Computed values

Within DFT-HSE06, LaYAl2O6 (space group I-42m, No. 121) (uniaxial strain ε = -0.8% along [100]) is found to have a computed E_gap of 5.15 eV.

CoNi3Si4 (space group Pmc2_1, No. 26) (biaxially strained by +0.8% in the (001) plane) was studied in DFT-PBEsol, where its computed E_gap equals 0.00 eV.

Ag2Cu3InSn2 (space group Pm, No. 6) (P = 3 GPa) was studied in DFT-r2SCAN, where its computed E_gap equals 0.00 eV.

Within HSE06@PBE, cubic LaAlO3 (space group Pm-3m) (+1.12% shear strain between [001] and [110]) is found to have a computed E_gap of 5.09 eV. Measurements on unstrained LaAlO3 (perovskite) find a band gap of 5.6 eV (d-state bandgap).

Y2Sc2InN5 (space group C2/m, No. 12) was studied in DFT (LDA), where its computed E_gap equals 0.68 eV.

SiGeO4 (space group Cmmm, No. 65) was studied in PBE0@PBE, where its computed E_gap equals 6.13 eV.

Within DFT-PBEsol, rutile MnO2 (biaxially strained by -1.5% in the (001) plane) is found to have a computed E_gap of 0.00 eV. In the lab, unstrained MnO2 (P42/mnm) shows a band gap of 0.26 eV (powder).

Ag2NiSn (space group Fm-3m) (at 12 GPa) was studied in DFT (LDA), where its computed E_gap equals 0.00 eV.

Within PBE0@PBE, MgGaAlO4 (space group Imma, No. 74) is found to have a computed E_gap of 6.44 eV.

Within DFT-PBEsol, WReSe2Te2 (space group P-6m2, No. 187) is found to have a computed E_gap of 0.00 eV.

Within DFT-PBEsol, cubic double perovskite Ba2CaOsO6 (biaxially strained by -1% in the (111) plane) (remark: not the ground state) is found to have a computed E_gap of 0.00 eV.

Within RPBE, AgBSi (space group P63/mmc) is found to have a computed E_gap of 0.00 eV.